compound; symmetry; system; functional; remark; result; measured
tetragonal MnFeHfGa2; I-4m2; -; LDA; -; lowest optical phonon at the zone centre (negative if imaginary) 93.33 cm⁻¹; -
tetragonal CrNi6Sb; P4/mmm; -; PBEsol; -; "lattice constant a 3.600 Å; lattice constant c 7.143 Å; density 9.433 g/cm³; mean distance to the nearest neighbour 2.481 Å; shortest distance from Sb to its first shell of neighbours 2.546 Å; longest distance from Sb to its first shell of neighbours 2.615 Å"; -
hexagonal lanthanum fluoride selenide (LaSeF); P63/mmc; (0001)-plane biaxial strain: +2%; r2SCAN+D3(BJ); -; mean in-plane stress, positive in tension 3.941 GPa; -
tetragonal HZO (HfZrO4); I41/a; (001)-plane biaxial strain: -1%; r2SCAN; -; volume 11 Å³/atom; -
orthorhombic SrCuCrS3; Cmcm; parallel spin configuration; HSE06; -; net magnetic moment 0.5 μB/atom; -
rhombohedral Zr2OsCo; R-3m; (110)-plane biaxial strain: +3%; HSE06; not the ground state; volume 18 Å³/atom; -
tetragonal ZrIr2Pt; P4/mmm; -; PET-OMAD-S (machine-learned potential); -; "elastic constant C44 178.0 GPa; Poisson's ratio (Hill average) 0.257; longitudinal speed of sound in a polycrystal 5.041 km/s; transverse speed of sound in a polycrystal 2.885 km/s; elastic Debye temperature 383.9 K"; -
hexagonal Y2HfTaZn12; P-6m2; -; r2SCAN; -; formation energy -0.2 eV/atom; -
monoclinic BaSrZr3O8; Cm; -; HSE06; -; formation energy -3.4 eV/atom; -
triclinic C10H7Sb3; P-1; -; r2SCAN+D3(BJ); -; lowest optical phonon at the zone centre (negative if imaginary) 24.07 cm⁻¹; -
monoclinic C10Br8N2; P21/c; -; MS-PBEl; -; hole mass (harmonic mean over directions) 3.895 m_e; -
InSe; -; sheet, +1.6% uniaxial strain along a shortest lattice vector; vdW-DF-C09; -; mean electron effective mass 0.18 m_e; -
trigonal LaMnSbO6; P312; (0001)-plane biaxial strain: +1%; HISS; -; net magnetic moment 0.3 μB/atom; -
rhombohedral LiIr2AgO6; R3; -; mBEEF; -; volume 11 Å³/atom; -
rhombohedral digadolinium carbide (Gd2C); R-3m; -; HSE06; -; net magnetic moment 5.1 μB/atom; saturation moment per atom = 5.2 μB (anti-CdCl2-type layered rhombohedral, single crystal, 2 K, vibrating sample magnetometry)
Bi3SbSe2Te4; Pm; +1% biaxial strain in the (010) plane; r2SCAN50; -; theoretical smallest direct gap 2.289 eV; -
NaNbWO6; P-421m; -0.5% biaxial strain in the (001) plane; DD-RSH-CAM; -; theoretical smallest direct gap 4.967 eV; -
BaLaTi2O6; P4/mmm; at 20 GPa; r2SCAN; -; "lattice constant a 3.858 Å; lattice constant c 7.687 Å; density 6.793 g/cm³; mean distance to the nearest neighbour 2.076 Å; shortest distance from Ti to its first shell of neighbours 1.911 Å; longest distance from Ti to its first shell of neighbours 1.932 Å"; -
tetragonal Mg2ZrRu4Ge; P4/mmm; -; r2SCAN; -; density of states within about 0.2 eV of the Fermi level 0.903 states/eV per atom; -
monoclinic Hf2Ti4PtSb; Pm; -; PET-OMat-S (machine-learned potential); -; "shear modulus (Hill average) 59.34 GPa; Young's modulus (Hill average) 153.8 GPa; Poisson's ratio (Hill average) 0.296; longitudinal speed of sound in a polycrystal 4.556 km/s; transverse speed of sound in a polycrystal 2.452 km/s; elastic Debye temperature 309.8 K"; -
W2Fe3Si; P63/mmc; spins up-up-down; PBEsol+SOC; -; theoretical band gap 0.0 eV; -
orthorhombic Ag3NpO4; Fmmm; -; PBEsol; -; "density 9.132 g/cm³; mean distance to the nearest neighbour 2.198 Å; lattice constant a 6.503 Å; lattice constant b 10.74 Å; lattice constant c 13.02 Å; mean distance from the Ag site to its first shell of neighbours 2.477 Å"; -
α-TiAu; -; (001)-plane biaxial strain: -2%; PET-OMat-S (machine-learned potential); -; "energy relative to the unstrained cell 7.479 meV/atom; mean in-plane stress, positive in tension -3.449 GPa"; -
monoclinic CdSbO2F; P21/m; -; HSE06+D3; -; "shortest distance from O to its first shell of neighbours 1.960 Å; longest distance from O to its first shell of neighbours 2.127 Å"; -
tetragonal AgIn; P4mm; initial space group P4mm; PBEsol; -; volume 20 Å³/atom; -
trigonal Sn2PtTe6; P-3m1; (10-10)-plane biaxial strain: -3.6%; HSEsol; -; density of states within about 0.2 eV of the Fermi level 0.285 states/eV per atom; -
rhombohedral BaCa2Cu2Ga2; R-3m; -; PET-OMat-S (machine-learned potential); without LO-TO splitting; highest zone-center phonon frequency 186 cm-1; -
monoclinic HfTiAu2; C2/m; -; HISS; -; net magnetic moment 0.4 μB/atom; -
cubic Au7Si; Fm-3m; -; r2SCAN; -; formation energy 0.1 eV/atom; -
cubic perovskite lead hafnate; -; -; r2SCAN; -; theoretical smallest direct gap 2.940 eV; PbHfO3 (perovskite, Pbam): band gap = 3.4 eV (optical measurement)
Zr4Ti3Al5V4; I4mm; on the lattice of Zr4Ti3Mn5V4; PBEsol; -; density of states within about 0.4 eV of the Fermi level 1.121 states/eV per atom; -
triclinic Rb2PbHfSe4; P-1; P-1 atomic arrangement; r2SCAN; -; formation energy -1.4 eV/atom; -